{"compound": "WMo₃Te₈", "space_group": "Imm2", "system": "(010) plane strained biaxially by +2%", "method": "DFT (PBE)", "remark": "doubtful", "average electron effective mass [m₀]": 0.79}
{"compound": "Pb₂SnHfO₆", "space_group": "R3m", "method": "DFT (PBEsol)", "average electron effective mass [m₀]": 0.35}
{"compound": "marcasite FeS₂", "method": "DFT-LDA", "average electron effective mass [m₀]": 1.42}
{"compound": "ferruccite (NaBF₄)", "method": "DFT (PBE)", "average electron effective mass [m₀]": 0.64}
{"compound": "paraelectric LiNbO₃", "method": "DFT (PBE)", "remark": "doubtful", "average electron effective mass [m₀]": 0.57}
{"compound": "Li3AsO4", "space_group": "Pmn21", "system": "+2.4% uniaxial strain along [001], other dimensions held", "method": "optB88-vdW", "average electron effective mass [m₀]": 0.62}
{"compound": "Ba₃Ti₂PbO₉", "space_group": "Cmmm", "method": "DFT (PBE)", "average electron effective mass [m₀]": 0.47}
{"compound": "trigonal Te", "method": "r²SCAN+rVV10", "remark": "doubtful: the gap is so narrow that the bands may be inverted", "average electron effective mass [m₀]": 0.06, "measured": "electron mass = 0.08 m_e"}
{"compound": "Cs₅RbBr₆", "space_group": "P2/m", "system": "uniaxial [100] strain of -2.4%, laterally clamped", "method": "PW91", "average electron effective mass [m₀]": 0.33}
{"compound": "W₂Mo₂S₇Se", "space_group": "Pm", "method": "GFN1-xTB (tight binding)", "average electron effective mass [m₀]": 0.79}
{"compound": "Pd₃Nb₂Te₈", "space_group": "Pbam", "method": "r²SCAN+rVV10", "remark": "doubtful: the gap is so narrow that the bands may be inverted", "average electron effective mass [m₀]": 0.40}
{"compound": "ZrSi₇C₈", "space_group": "P3m1", "method": "WC", "average electron effective mass [m₀]": 1.02}
{"compound": "Ga4PAs3", "space_group": "P3m1", "system": "at 3 GPa", "method": "TASK", "average electron effective mass [m₀]": 0.19, "measured": "GaP0.25As0.75 (alloy, F-43m): electron mass = 0.15 m_e (5.7e+18 carriers per cm³, 300 K, n-type, reflectivity and Faraday rotation)"}
{"compound": "Ge₄SSe₂Te", "space_group": "Pm", "system": "(001) plane strained biaxially by +2%", "method": "DFT (PBEsol)", "average electron effective mass [m₀]": 0.22}
{"compound": "RbLiPb₂Cl₆", "space_group": "P4/mmm", "method": "DFT (PBE)", "average electron effective mass [m₀]": 0.30}
{"compound": "SrMg₂N₂", "space_group": "P4mm", "method": "WC", "average electron effective mass [m₀]": 0.22}
{"compound": "Bi₂O₂Se", "space_group": "I4/mmm", "system": "under 1.5 GPa", "method": "r²SCAN+D3(BJ)", "average electron effective mass [m₀]": 0.18, "measured": "Bi2O2Se (body-centred tetragonal, I4/mmm) at ambient pressure: electron mass = 0.14 m_e (single crystal, in the basal plane, 10 K, ARPES)"}
{"compound": "W₃MoSe₈", "space_group": "Pmm2", "system": "uniaxial [100] strain of +1.6%", "method": "SCAN", "remark": "doubtful", "average electron effective mass [m₀]": 0.75}
{"compound": "CHfSiO₆", "space_group": "P1", "method": "SCAN", "average electron effective mass [m₀]": 1.92}
{"compound": "TiO₂(B)", "system": "uniaxial [001] strain of +2.4%", "method": "GFN1-xTB (tight binding)", "remark": "doubtful", "average electron effective mass [m₀]": 2.42, "measured": "unstrained TiO2 (anatase, I41/amd): electron mass = 1 m_e (approximate)"}
{"compound": "CsKGe2Br6", "space_group": "Pm", "method": "DFT (PBEsol)", "average electron effective mass [m₀]": 0.53}
{"compound": "CdHgZn3S5", "space_group": "R3m", "system": "-0.8% biaxial strain in the (0001) plane", "method": "DFT (PBEsol)", "average electron effective mass [m₀]": 0.12}
{"compound": "SiGe", "space_group": "Cm", "system": "uniaxial [010] strain of +2.4%, laterally clamped", "method": "DFT (PBEsol)", "average electron effective mass [m₀]": 0.29}
{"compound": "AlB₃N₄", "space_group": "Imm2", "system": "under 4.5 GPa", "method": "rev-vdW-DF2", "average electron effective mass [m₀]": 0.48}
{"compound": "8H-ZnS", "system": "(0001) plane strained biaxially by +2%", "method": "PBEsol+D3(BJ)", "average electron effective mass [m₀]": 0.17, "measured": "unstrained ZnS (phase not stated): electron mass = 0.28 m_e (300 K)"}
{"compound": "BaCa₂P₂", "space_group": "Cmc2₁", "method": "DFT (PBEsol)", "average electron effective mass [m₀]": 0.35}
{"compound": "CsRbClI", "space_group": "P4mm", "system": "(001) plane strained biaxially by -3.6%", "method": "optB88-vdW", "average electron effective mass [m₀]": 0.37}
{"compound": "Ba₃SeTe₂", "space_group": "P-6m2", "method": "rev-vdW-DF2", "average electron effective mass [m₀]": 0.49}
{"compound": "Ba₂AlNbO₆", "space_group": "Fm-3m", "method": "DFT (PBE)", "remark": "doubtful", "average electron effective mass [m₀]": 1.02}
{"compound": "ScAlB₂N₄", "space_group": "P3m1", "method": "DFT-LDA", "average electron effective mass [m₀]": 0.46}
{"compound": "ScInCS", "space_group": "P3m1", "method": "PBE+D3(BJ)", "remark": "doubtful", "average electron effective mass [m₀]": 1.38}
{"compound": "Cd₅S₄Se", "space_group": "Imm2", "system": "uniaxial [001] strain of +1.2%", "method": "DFT (PBEsol)", "average electron effective mass [m₀]": 0.10}